Calculated properties

We ran PET-OMAD-S (machine-learned potential) on Ga2 O1 Sc6 [Fm-3m, #225] and found that its incompressibility is 82 GPa. We ran GGA-PBEsol on KAuS2 [Pmmm] and found that its incompressibility is 28 GPa. We ran MACE-MPA-0+D3(BJ) (machine-learned potential) on Ba1 La3 N3 O3 Sr2 [Cm, #8] and found that its incompressibility is 96 GPa. Experiment gives C1 O3 Sr1 (strontianite, Pnma) a bulk modulus of 58 GPa (isothermal, pressure derivative assumed 4, DAC compression). We ran GGA-PBEsol on C1 O3 Sr1 [Imm2, #44] and found that its incompressibility is 63 GPa. When Cs2CdBr [Cmcm] is calculated with GGA-PBEsol, the incompressibility is 8 GPa. We ran PET-MAD-S 1.6 (machine-learned potential) on Ca2CdZnSe2S2 [C2] and found that its incompressibility is 47 GPa. In experiments on Ga2 Se1 Te2 (defect zincblende, aperiodic 2D vacancy structures, F-43m), the bulk modulus is 38 GPa (powder, 300 K, high-pressure X-ray diffraction in diamond anvil cell). We ran DFT-LDA on Ga2 Se1 Te2 [Imm2, #44] and found that its incompressibility is 32 GPa. We ran SevenNet-0 (machine-learned potential) on N3 W2 Zr1 [Cm, #8] (remark: doubtful: it relaxed to a cell whose proportions differ from the given one's by over 8%) and found that its incompressibility is 197 GPa. We ran DFT-LDA on As1 Ga4 P1 Sb2 [I-4, #82] and found that its incompressibility is 67 GPa. When Nb2Pb [I4/mmm] is calculated with GGA-PBEsol, the incompressibility is 153 GPa. When Al1 Na1 Te4 Zn2 [I-42m, #121] is calculated with HISS, the incompressibility is 41 GPa. When Ag3 Ca1 Ga2 [P6/mmm, #191] is calculated with PET-OMat-S (machine-learned potential), the incompressibility is 67 GPa. We ran PET-MAD-S 1.6 (machine-learned potential) on Ga1 In1 Pt5 [P4/mmm, #123] and found that its incompressibility is 177 GPa. When As1 La1 N1 Zn1 [R3m, #160] is calculated with MACE-MPA-0 (machine-learned potential) (remark: doubtful: it relaxed to a cell whose proportions differ from the given one's by over 8%), the incompressibility is 60 GPa. We ran PET-OMat-S (machine-learned potential) on Mo1 Ni1 Rh1 [P63/mmc, #194] and found that its incompressibility is 240 GPa. We ran DFT-LDA on ordered BCl1.5I1.5 [P-6, #174] (remark: doubtful: it relaxed to a cell whose proportions differ from the given one's by over 8%) and found that its incompressibility is 8 GPa. When As1 Cu1 Sn1 Te1 [R3m, #160] is calculated with PET-OMAD-S (machine-learned potential), the incompressibility is 56 GPa. We ran MACE-MPA-0 (machine-learned potential) on Pt3 Ti2 [C2/m, #12] and found that its incompressibility is 206 GPa. When Hg2 S3 Se2 Te1 Zn4 [C2, #5] is calculated with Stillinger-Weber (force field), the incompressibility is 72 GPa. We ran r²SCAN on O3 S3 Sc4 [C2, #5] and found that its incompressibility is 100 GPa. When TaTi3C2 [Pm] is calculated with GGA-PBEsol, the incompressibility is 173 GPa. When YZrZn2 [P4/mmm] is calculated with HSE, the incompressibility is 83 GPa. When Fe1 Na1 S2 [C2/m, #12] is calculated with GGA-PBEsol (remark: not the ground state; doubtful), the incompressibility is 35 GPa. We ran r²SCAN on P2 Sc1 Y1 [R-3m, #166] and found that its incompressibility is 95 GPa. We ran HSE on Ta3AuZn2 [P4/mmm] and found that its incompressibility is 174 GPa. We ran MACE-MPA-0 (machine-learned potential) on ordered La5Mg0.5Cd0.5 [I4/mmm, #139] and found that its incompressibility is 28 GPa. In experiments on Mn (I-43m), the bulk modulus is 119 GPa (298 K). We ran r²SCAN on Mn [Fm-3m, #225] and found that its incompressibility is 308 GPa. We ran PET-OMAD-S (machine-learned potential) on ordered PdS0.5Se0.5 [P-4m2, #115] and found that its incompressibility is 92 GPa. We ran Stillinger-Weber (force field) on Hg2Zn5S5Te2 [R3m] and found that its incompressibility is 94 GPa. We ran SevenNet-0 (machine-learned potential) on Ag1 La3 Y2 [P4/mmm, #123] and found that its incompressibility is 37 GPa. When Cd1 Pb2 S4 Sn1 [R-3m, #166] is calculated with GGA-PBEsol, the incompressibility is 66 GPa. We ran GGA-PBEsol on HfRhPdCu [Pmmm] and found that its incompressibility is 203 GPa.